First-principles data

ScZrIn3 in P21/c by r2SCAN meta-GGA -> abs(C_Q) for Zr 18.3 MHz, highest pure quadrupole resonance frequency of zirconium 5.43 MHz
Sc3ZnO in P63/m by r2SCAN meta-GGA -> Fermi-level DOS projected onto Sc 3d orbitals (per eV per Sc atom) 0.44, Fermi-level DOS projected onto Zn 3d orbitals (per eV per Zn atom) 0.014, Fermi-level DOS projected onto O 2p orbitals (per eV per O atom) 0.015
K3VF6 in C2/m by HSE06 hybrid DFT -> calculated energy gap 3.70 eV
Cs2RbH3 in I4/mmm by r2SCAN+SOC -> spin splitting of the valence band 0.00 meV, valence-band spin-splitting coefficient α 0.00 eV Å, conduction band spin-splitting energy 0.00 meV, conduction band spin splitting parameter α_c 0.00 eV Å
YIrAl11 in C2/m by r2SCAN meta-GGA -> CIE L* 88, a* value 1, CIELAB yellow-blue coordinate b* 2, C* value in CIELAB color space 2
Ba2MgAu3 in Fmmm by r2SCAN meta-GGA -> mean Bader charge on barium atoms 1.28 e, mean Bader charge on magnesium atoms 1.17 e, mean Bader charge on gold atoms -1.24 e
Ra2LaPaO6 in Fm-3m by r2SCAN meta-GGA -> formation enthalpy -3.48 eV/atom
Y5BiP4 in R-3m by r2SCAN meta-GGA -> imaginary part of the interband dielectric function at 3 eV 9.7, imaginary part of the interband dielectric function at 5 eV 9.0
MgAg2Bi in P4/mmm by r2SCAN meta-GGA -> CIE L* 87, a* value 1, CIELAB yellow-blue coordinate b* 0.00, C* value in CIELAB color space 1
Ti3Ru2Rh in P4/mmm by r2SCAN meta-GGA -> calculated energy gap 0.00 eV
C10H8Hg2N6S4 in C2/c by r2SCAN+rVV10 shifted to the HSE06 gap -> direct absorption onset at α = 1 μm⁻¹ 4.01 eV, calculated absorption onset energy minus bandgap 0.11 eV, direct absorption onset at α = 10 μm⁻¹ 4.16 eV, absorption coefficient at 589 nm from direct transitions 0.00 per μm, theoretical maximum power conversion efficiency of a 0.5 μm thick solar cell from direct absorption 0.0 %
PdCuZn2 in Fm-3m by r2SCAN meta-GGA -> Fermi-level DOS projected onto Pd 4d orbitals (per eV per Pd atom) 0.18, Fermi-level DOS projected onto Cu 3d orbitals (per eV per Cu atom) 0.082, Fermi-level DOS projected onto Zn 3d orbitals (per eV per Zn atom) 0.008
Sb in Cmce by r2SCAN+rVV10 -> mean Bader atomic volume of antimony 31.9 Å³
MoPt6Ag in P4/mmm by r2SCAN meta-GGA -> ρλ product along the least favorable axis 25.2 ×10⁻¹⁶ Ω m²
Na3MnZr2Se6 in C2/m by HSE06 hybrid DFT -> calculated energy gap 0.00 eV
Ni5RuPt6 in Immm by r2SCAN meta-GGA -> μ_Ru 1.51 Bohr magnetons
Ca5Si2O8(SO4) in Pnma by r2SCAN meta-GGA -> mean Bader charge on calcium atoms 1.63 e, mean Bader charge on silicon atoms 3.30 e, mean Bader charge on sulfur atoms 4.09 e, mean Bader charge on oxygen atoms -1.57 e
ZrVCo in Amm2 by r2SCAN meta-GGA -> ħω_p 1.25 eV, RMS Fermi velocity 1.08 ×10⁵ m/s, resistivity–mean free path product (ρλ) 37.3 ×10⁻¹⁶ Ω m², minimum unscreened plasma frequency 1.14 eV, maximum plasma frequency 1.31 eV, product of resistivity and electron mean free path along the most favourable axis 33.9 ×10⁻¹⁶ Ω m²
C13H19N3O2 in P21 by r2SCAN+rVV10 -> mean Bader charge on carbon atoms 0.21 e, mean Bader charge on hydrogen atoms 0.03 e, mean Bader charge on oxygen atoms -1.09 e, mean Bader charge on nitrogen atoms -0.40 e
Cs5FeO4 in P21/c by r2SCAN+U+rVV10 -> effective mass of holes in the [10−1] direction 27 m_0, hole effective mass at 26° from [101] 28 m_0
C13H13N in P21 by r2SCAN+rVV10 -> 2p orbital population per C atom (occupied states) 2.9, centroid of the occupied C 2p PDOS (E_VBM = 0) -4.53 eV, 1s orbital population per H atom (occupied states) 0.7, centroid of the occupied H 1s PDOS (E_VBM = 0) -5.07 eV, 2p orbital population per N atom (occupied states) 3.6, centroid of the occupied N 2p PDOS (E_VBM = 0) -2.94 eV
Cu14InGa in P4/mmm by r2SCAN meta-GGA -> CIE L* 87, a* value 3, CIELAB yellow-blue coordinate b* 17, C* value in CIELAB color space 17
ScNi2P2 in I4/mmm by r2SCAN meta-GGA -> 3d orbital population per Sc atom (occupied states) 2.0, mean energy of the filled scandium 3d states measured from the Fermi level -2.97 eV, 3d orbital population per Ni atom (occupied states) 8.9, mean energy of the filled nickel 3d states measured from the Fermi level -2.75 eV, 3p orbital population per P atom (occupied states) 3.8, mean energy of the filled phosphorus 3p states measured from the Fermi level -5.73 eV
Ba5As2OS in Cmc21 by r2SCAN+rVV10 -> shortest Ba–O distance 2.47 Å, shortest Ba–S distance 3.05 Å, shortest Ba–As distance 3.35 Å
Y2CrSbO7 in Imma by r2SCAN+U -> magnetic moment 0.27 μB per atom [experiment: Y2CrSbO7 (pyrochlore, Cr/Sb disordered, Fd-3m): saturation moment per atom 0.2355 μB (powder, in a saturating field, SQUID magnetometry)]
Ca2PtZn in P21/m by r2SCAN meta-GGA -> elastic stiffness C44 24.2 GPa, elastic stiffness C55 21.5 GPa, elastic stiffness C66 25.7 GPa, elastic stiffness C15 1.1 GPa, elastic stiffness C25 0.0 GPa, elastic stiffness C35 -7.5 GPa
BaCu5In2 in Immm by r2SCAN meta-GGA -> mean Bader atomic volume of barium 25.3 Å³, mean Bader atomic volume of copper 16.6 Å³, mean Bader atomic volume of indium 23.5 Å³
Y2Pd2Cu in Immm by r2SCAN meta-GGA -> electronic DOS at the Fermi energy 0.49 per eV per atom
Ba3MgIr2O9 in P63/mmc by r2SCAN meta-GGA -> largest local spin moment inside an integration sphere 0.34 Bohr magnetons, relative energy of the lowest-lying non-altermagnetic spin structure (lowest altermagnet taken as zero) -9.5 meV per magnetic atom
Ba6AsN2Br3 in C2/m by r2SCAN+rVV10 -> 5p orbital population per Ba atom (occupied states) 6.0, centroid of the occupied Ba 5p PDOS (E_VBM = 0) -12.72 eV, 4s orbital population per As atom (occupied states) 1.8, centroid of the occupied As 4s PDOS (E_VBM = 0) -8.39 eV, 4p orbital population per As atom (occupied states) 4.9, centroid of the occupied As 4p PDOS (E_VBM = 0) -0.48 eV
Li4Sc3PuSe8 in R-3m by r2SCAN meta-GGA -> formation enthalpy -1.80 eV/atom
Cm2SeF4 in R-3m by r2SCAN meta-GGA -> mean atomic basin volume of curium from Bader analysis 16.9 Å³, mean Bader atomic volume of selenium 30.3 Å³, mean Bader atomic volume of fluorine 11.4 Å³